Within r2SCAN+rVV10, an ordered ZrIn0.5Al0.5(110) slab (space group P4/mmm, #123) (8.6-Å-thick slab) is found to have a γ_surf of 1.64 J/m².
SrPd4In6 (space group I-42m) was studied in GGA-PBEsol, where its incompressibility equals 87 GPa.
Within MS1, neutral antisite phosphorus on the gallium sublattice (site 2 of 6) in Ga3PAs2 (space group P3m1, #156) (simulation box of 36 atoms) (remark: doubtful) is found to have a total spin moment ms of the cell of 0.000 μB and a largest local magnetic moment (spin contribution) of 0.000 μB.
Lead substituting for antimony in La3CSb (space group P6_3/mmc, #194) (substituted fraction x = 1/6) was studied in HSE, where its substitution energy E_sub equals 0.88 eV.
Within HSE12, aluminum substituting for tin (5-fold site) in Sr2Rh4ZnSn3 (space group C222, #21) (substituted fraction x = 1/9) is found to have an average DOS within approximately ±0.4 eV of the Fermi level of 0.307 states/eV per atom.
a K3InBr4(100) slab (space group I4/mmm, #139) (16.3-Å-thick slab) was studied in LDA, where its VBM depth below vacuum equals 4.98 eV.
Within r²SCAN, neutral antisite nickel on the aluminum sublattice (9-fold site) in La3NiAl5 (space group P31m, #157) (simulation box of 27 atoms) is found to have an average outward movement of the atoms coordinating the defect site of -0.085 angstrom and a greatest distance moved by any host atom of 0.173 angstrom.
Within r2SCAN+D3(BJ)-ATM, a 2D slab of NbWSnS6 (space group Cm, #8) (2 ML) is found to have a cleaving energy of 0.31 J/m².
Within TPSS, a neutral Ir-on-Sc antisite in C15 ScIr2 (space group Fd-3m) (24-atom cell, Ir-rich) (remark: doubtful: it includes the strain energy of another functional's geometry) is found to have a defect formation energy of 1.40 eV.
Within MACE-MPA-0 (machine-learned potential), NaSr2O6I (space group Fm-3m, #225) is found to have a longitudinal wave speed cL in a polycrystal of 5.394 km s⁻¹, a S-wave velocity of the polycrystalline material of 3.156 km s⁻¹ and a Debye temperature from elastic constants of 433.6 K.
Within r2SCANh, magnesium tetraphosphide (MgP4) (space group P2_1/c, #14) is found to have a strong optical absorption onset E_onset at 10 μm⁻¹ of 2.882 eV, a reflectivity at 589 nm of 29.00 %, a refractive index at a wavelength of 589 nm of 3.332, an optical extinction coefficient at a wavelength of 589 nm of 0.091, a refractive index at a wavelength of 193 nm of 2.623 and an optical extinction coefficient at a wavelength of 193 nm of 2.518.
Within HSE, indium substituting for magnesium in MgZr6Al (space group P4/mmm, #123) (substituted fraction x = 1/4) is found to have an average DOS within approximately ±0.4 eV of the Fermi level of 0.703 states/eV per atom.
Cs2VF4 (space group I4/mmm) was studied in TASK (remark: not the ground state), where its largest local magnetic moment (spin contribution) equals 2.786 μB.
C4N2H12Cl (space group P21/c) was studied in LDA, where its calculated Eg equals 4.79 eV.
Within rVV10, Zr2VS4Te2 (space group Cm) is found to have an atomic volume of 25.5 Å³/atom.
When Ba3LaRu2O9 (P63/mmc) is measured, the ordered moment is 1.4 μB (6-layer polytype, for Ru, 1.6 K, neutron powder diffraction). hexagonal perovskite Ba3LaRu2O9 was studied in HSE, where its calculated max. energy gap near EF equals 1.436 eV, its calculated energy of the lowest unoccupied state relative to the highest occupied state equals 0.000 eV and its largest local magnetic moment (spin contribution) equals 1.055 μB.
a La2Pt3PdSn2(11-20) slab (space group P3m1, #156) (9.2-Å-thick slab) was studied in GGA-PBEsol, where its average DOS within approximately ±0.2 eV of the Fermi level equals 0.567 states/eV per atom.
FeNi2S4 (space group I41/amd) was studied in AM05, where its average DOS within approximately ±0.4 eV of the Fermi level equals 0.576 states/eV per atom.
Within r²SCAN, neutral hydrogen in an interstitial position in PdPtSb2 (space group P-3m1, #164) (simulation box of 36 atoms) is found to have an average DOS within approximately ±0.4 eV of the Fermi level of 0.456 states/eV per atom.
Within r²SCAN, ordered Nb0.5Ta0.5W (space group Immm, #71) is found to have an incompressibility of 250 GPa.
Within OFR2, neutral antisite vanadium on the titanium sublattice in Ti2VC (space group P6_3/mmc, #194) (simulation box of 32 atoms) (remark: doubtful: the cells may differ in a second way, such as a distortion that only some of them made, so their differences needn't come from the stated change) is found to have an average DOS within approximately ±0.4 eV of the Fermi level of 0.973 states/eV per atom.
Within TM, a PtZnIn(110) slab (space group F-43m, #216) (8.7-Å-thick slab) (remark: doubtful: the k-mesh, or the interpolation on it, may be too coarse) is found to have an average DOS within approximately ±0.2 eV of the Fermi level of 0.459 states/eV per atom.
Within TASK, a RbPS3(110) slab (space group Immm, #71) (10.7-Å-thick slab) is found to have an electron affinity χ of 2.56 eV.
Within r2SCAN+rVV10, neutral antisite antimony on the arsenic sublattice (site 1 of 2) in Ga4PAs2Sb (space group Pm, #6) (32-atom supercell, referenced to the pure elements) (remark: doubtful: it includes the strain energy of another functional's geometry) is found to have a defect formation energy of 0.59 eV.
Cobalt substituting for copper in CuAl7 (space group P4/mmm, #123) (substituted fraction x = 1/4) was studied in HSE (remark: doubtful: it includes the strain energy of another functional's geometry), where its substitution energy E_sub equals 0.03 eV.
Within LDA, Cl substituting for Se in NaAlSe2 (space group I-42d) (1 in 16) (remark: doubtful: the moment doesn't fit the electron count, so bands are partly filled on this k-mesh) is found to have a total spin moment ms of the cell of 0.749 μB and a largest local magnetic moment (spin contribution) of 0.065 μB.
Within GGA-PBEsol, a neutral oxygen vacancy (next to 1 Si) in Cd2SnSiO6 (space group R3, #146) (40-atom supercell, referenced to the pure elements) is found to have a defect formation energy of 3.85 eV.
Silver substituting for rhodium in ScHfRhZn (space group F-43m, #216) (substituted fraction x = 1/8) was studied in HSE, where its average DOS within approximately ±0.4 eV of the Fermi level equals 0.439 states/eV per atom.
GaAl2P2As (space group I-4m2, #119) was studied in r²SCAN, where its formation energy from the elements equals -0.63 eV/atom.
ordered Ta0.8Nb0.2W (space group Cmmm, #65) was studied in HSE (remark: doubtful), where its mixing energy relative to Ta2W3 and Ta2Nb3 in the I4/mmm structure equals 12.22 meV per atom.
Titanium substituting for tungsten (site 2 of 2) in Ta5W2CN6 (space group P3m1, #156) (16.7% Ti substitution) was studied in r2SCAN+SOC, where its average DOS within approximately ±0.4 eV of the Fermi level equals 0.244 states/eV per atom.
Within LDA, a neutral P interstitial in Ga4Al4N7P (space group Cm) (32-atom cell) (remark: doubtful) is found to have a total spin moment ms of the cell of 0.499 μB and a largest local magnetic moment (spin contribution) of 0.115 μB.